formula  symmetry  system  functional  remark  result  measured
monoclinic In4Ga4PSb7  Pm  substitutional Si on the Ga site (site 1 of 4), substituted fraction x = 1/8  OFR2  doubtful: it includes the strain energy of another functional's geometry  substitution energy E_sub 1.32 eV  -
LaZr2Ir2  I4/mmm  -  optB88-vdW  -  DOS within ~0.2 eV of EF 0.754 states/eV per atom  -
Y2SiGe2  C2/m  -  DFT-PBEsol  -  DOS within ~0.4 eV of EF 0.325 states/eV per atom; ΔH_mix relative to Y2Ge3 (Immm) and Y2Si3 (Immm) 15.40 meV per atom  -
monoclinic Ba3Sr3ZrO8  C2/m  -  SevenNet-l3i5 (machine-learned potential)  -  vt (polycrystal) 2.941 km s⁻¹; ΘD (elastic) 359.7 K  -
TaMoN  P4/nmm  (101) surface, 5.7 Å film  DFT (r2SCAN)  -  average nearest-neighbor distance 2.104 angstrom; distance between the top and bottom atomic planes of the slab 4.686 angstrom; shortest interatomic contact 1.997 angstrom  -
monoclinic CaMgAuAl  C2/m  -  optPBE-vdW  -  DOS within ~0.2 eV of EF 0.457 states/eV per atom  -
orthorhombic Nb2WGe6  C222  -  hybrid DFT (HSE06)  -  vt (polycrystal) 3.708 km s⁻¹; ΘD (elastic) 487.6 K  -
rock-salt LaAs  Fm-3m  -  DFT-PBEsol  -  Γ-point frequency of the computational cell's topmost phonon branch 153.0 cm^-1  -
V5Ru6Si  Cmmm  -  DFT-PBEsol  -  ΘD (elastic) 425.1 K  -
tetragonal RbF2  I4/mmm  -  DFT-PBEsol  -  elastic stiffness constant C44 8.55 GPa; polycrystalline Poisson's ratio ν (Hill average) 0.274; longitudinal acoustic velocity (polycrystalline average) 3.191 km s⁻¹; vt (polycrystal) 1.779 km s⁻¹; ΘD (elastic) 223.0 K  -
cubic WRu2Zn  Fm-3m  neutral Zn vacancy defect, 32-atom supercell  r²SCAN+D3(BJ)  -  DOS within ~0.4 eV of EF 0.300 states/eV per atom  -
monoclinic CrCo5  C2/m  -  DFT-PBEsol  doubtful; without LO-TO splitting  maximum zone-center phonon frequency (no LO-TO splitting) 272 cm^-1  -
rhombohedral GaS  R-3m  -  hybrid DFT (HSE06)  -  calculated largest eigenvalue gap in the neighborhood of the Fermi level 2.417 eV; calculated HOMO-LUMO gap 2.417 eV  GaS (3-layer polytype, R-3m): band gap 2.55 eV (film, room-temperature photoluminescence)
monoclinic In2Si2O7  C2/m  substitutional Pb on the In site, substituted fraction x = 1/6  AM05  -  total spin moment per cell 0.987 Bohr magnetons; highest spin magnetic moment among all atomic sites 0.249 Bohr magnetons  -
TiAgCuAl  P4mm  -  hybrid DFT (HSE06)  -  DOS within ~0.4 eV of EF 0.444 states/eV per atom  -
La6GeTe5  C2/m  (010) surface, 13.5 Å film  DFT-PBEsol  -  DOS within ~0.2 eV of EF 0.606 states/eV per atom  -
orthorhombic HfWSi  Pnma  substitutional Mo on the W site, 25% Mo doping  vdW-DF3-opt1  -  DOS within ~0.4 eV of EF 0.419 states/eV per atom  -
FePt3  I4/mmm  neutral Fe vacancy, 32-atom cell, Fe-rich  PET-OMat-S (machine-learned potential)  -  energy of formation 1.60 eV  -
cubic TaPtCuZn  F-43m  -  r²SCAN+rVV10  -  DOS within ~0.4 eV of EF 0.362 states/eV per atom  -
Ca2Pb  Pnma  (100) surface, 7.4 Å film  DFT (LDA)  -  VBM depth below vacuum 2.99 eV  -
orthorhombic MgCdZn2O4  Pmm2  neutral O vacancy defect (next to 2 Mg and 2 Zn), 32-atom host supercell, chemical potentials taken from the elemental phases  SevenNet-l3i5 (machine-learned potential)  -  energy of formation 4.96 eV  -
In3Ga3N4As2  Cm  neutral In vacancy (next to 1 N), 36-atom cell  DFT (r2SCAN)  -  DOS within ~0.4 eV of EF 0.114 states/eV per atom  -
monoclinic Sc4GeO8 (100)  C2/m  film 15.1 angstroms in thickness  hybrid DFT (HSE06)  -  average nearest-neighbor distance 1.947 angstrom; distance between the top and bottom atomic planes of the slab 12.87 angstrom; shortest interatomic contact 1.722 angstrom  -
monoclinic HgSbTeI (010)  Cm  film 6.4 angstroms in thickness  hybrid DFT (HSE06)  -  VBM depth below vacuum 5.39 eV  -